PBE gives ordered Mo0.5W0.5O3 (space group Amm2) (+0.8% biaxial strain parallel to (001)) a calculated minimum vertical band gap of 1.411 eV.
r2SCAN predicts that GeSiO4 (space group Cc) (on the lattice of SnSiO4) has an average distance from each atom to its closest neighbor of 1.635 Å and a mean distance between the germanium site and the 4 closest atoms of 1.738 Å.
r2SCAN predicts that Pb3Ti2SnO9 (space group P4/mmm) has a calculated energy gap of 2.11 eV.
PET-OMat-S (machine-learned potential) gives PbZnSSe (space group R3m) an average volume per atom of 26.7 Å^3/atom.
rev-vdW-DF2 predicts that NiFeSe2 (space group P-4m2) (remark: not the ground state) has a mass per unit volume of 6.303 g/cm³, an average distance from each atom to its closest neighbor of 2.342 Å, an a-axis lattice constant of 3.638 Å, a cell length c of 5.424 Å and a mean distance between the nickel site and the 8 closest atoms of 2.457 Å.
PBEsol gives ordered HgS0.25Se0.5Te0.25 (space group Cm) (at the lattice parameters of Pb4SSe2Te) an average distance from each atom to its closest neighbor of 2.639 Å and a mean distance between the mercury site and the 6 closest atoms of 3.098 Å.
PBEsol gives Ti3NiSi4 (space group Pm) (+1% uniaxial strain along [010]) a density of states N(E) averaged over approximately EF ± 0.2 eV of 0.474 states/eV per atom.
PBEsol predicts that MnFeCo4Ni2 (space group P3m1) has a magnetization M of 1.05 μ_B/atom.
r2SCAN predicts that HfSnTe4 (space group Imma) has an enthalpy of formation of -0.53 eV/atom.
GW (G0W0@PBE) gives zincblende SnC (at 4 gigapascals) a calculated minimum vertical band gap of 1.242 eV.
Measurements on SnO2 (P42/mnm) find a volume of 11.91 Å³/atom (diffraction). PET-OMat-S+D3(BJ) (machine-learned potential) gives SnO2 (space group Fd-3m) an average volume per atom of 29.3 Å^3/atom.
SevenNet-0 (machine-learned potential) gives ordered Ta0.2Nb0.8N (space group R-3m) a G_VRH of 42.51 GPa, a Hill-averaged Young's modulus of 120.2 GPa, a C11 of 300.3 GPa, a C12 of 190.5 GPa, a C13 of 212.9 GPa and a C33 of 247.6 GPa.
SCAN gives Li2CrCoP2 (space group P-4m2) (remark: doubtful) a density of states N(E) averaged over approximately EF ± 0.2 eV of 0.287 states/eV per atom, a DOS spin polarization near EF of 0.63 % and a highest spin magnetic moment among all atomic sites of 2.241 Bohr magnetons.
SevenNet-0 (machine-learned potential) predicts that PbCd3S4 (space group R3m) has an average volume per atom of 28.2 Å^3/atom.
LDA predicts that ordered Sn0.5Si0.5S2 (space group P2/m) has a conduction-band effective mass of 0.27 mₑ.
B3PW91 predicts that LaScTe3 (space group P3m1) has a calculated minimum vertical band gap of 2.165 eV.
LDA predicts that a two-dimensional crystal of ordered TiS0.5Se1.5 (-1.5% in-plane uniaxial strain perpendicular to the shortest lattice vector) has a resulting in-plane strain in the transverse direction of 0.275 %.
PBEsol predicts that Ni3Au (space group Imm2) (+1% biaxial strain parallel to (010)) has a calculated energy gap of 0.00 eV.
PBE predicts that Sc2InGaY2N6 (space group C2) (remark: doubtful: it includes the strain energy of another functional's geometry) has an enthalpy of formation of -1.08 eV/atom.
PBEsol gives wurtzite ZnSe (+2% biaxial strain parallel to (0001)) an εzz (z normal to the (0001) plane) of -1.212 %.
PBE gives BaAg2ZrTe4 (space group Cmm2) (at 1 GPa) a minimum optical phonon frequency ω_min at the Γ point (imaginary modes negative) of 30.19 cm-1.
B3LYP gives ordered Ga0.5Al0.5N (space group Cm) (Cm site ordering, fraction of unlike pairs = 50%) a calculated energy gap of 4.77 eV.
PBE predicts that ordered ScVGe0.5Si0.5 (space group P4mm) (-2% uniaxial strain parallel to [100]) has a density of states N(E) averaged over approximately EF ± 0.2 eV of 0.903 states/eV per atom, a DOS spin polarization near EF of 3.98 %, a highest spin magnetic moment among all atomic sites of 0.158 Bohr magnetons, an E_strained − E_unstrained of -0.187 meV/atom and a stress along the uniaxial loading direction (positive for tension) of 0.381 GPa.
PBEsol predicts that PtCo3SiS2 (space group R-3m) (at 5 gigapascals) has a density of states N(E) averaged over approximately EF ± 0.2 eV of 0.863 states/eV per atom, a DOS spin polarization near EF of 9.20 % and a highest spin magnetic moment among all atomic sites of 0.607 Bohr magnetons.
PET-OMAD-S (machine-learned potential) gives ordered K0.5Na0.5AlTe2 (space group I422) an enthalpy of formation of -0.70 eV/atom.
PET-OMat-S (machine-learned potential) gives CuCo2Ni (space group P-6m2) a minimum optical phonon frequency ω_min at the Γ point (imaginary modes negative) of 87.94 cm-1.
MACE-MPA-0 (machine-learned potential) gives Sr2BiNbO6 (space group P4/mmm) an average volume per atom of 15.6 Å^3/atom.
PBE predicts that a two-dimensional crystal of AgBP2S6 (both in-plane lattice constants changed by -1.5%) (remark: doubtful) has a conduction-band effective mass of 0.73 mₑ.
PET-MAD-S 1.6 (machine-learned potential) gives ordered W0.5Mo0.5N (space group P3m1) ([11-20], [1-100] shear strain component = +1.8%) an E_strained − E_unstrained of 1.307 meV/atom and a σ_shear of 2.429 GPa.
In the lab, HfO2 (P21/c) shows a band gap of 5.8 eV (monoclinic). optB88-vdW gives m-HfO2 a calculated energy gap of 4.04 eV.
PBEsol gives Hf2Ti3VN6 (space group Cm) (+1.5% uniaxial strain parallel to [001]) a maximum distance from Hf to its first-shell neighbors of 2.241 Å and a strain averaged over the two transverse directions of -0.362 %.
GFN1-xTB (tight binding) gives WMo2S6 (space group Cm) (remark: doubtful: it relaxed to a cell whose proportions differ from the given one's by over 8%) an average volume per atom of 17.3 Å^3/atom.